When Al3Y (P63/mmc) is measured, the formation enthalpy is -185.6 kJ/mol (Calvet calorimetry). We ran r²SCAN on L12 Al3Y (space group Pm-3m) and found that its formation energy is -0.44 eV per atom. We ran r²SCAN on RbLi3Zn4F12 (space group Im-3) and found that its formation energy is -2.78 eV per atom. When Cu3Ba2O4F2 (space group I4/mmm) is calculated with r²SCAN, the formation energy is -2.06 eV per atom. When MgAm2(BO3)2 (space group C2/m) is calculated with r²SCAN, the formation energy is -2.86 eV per atom.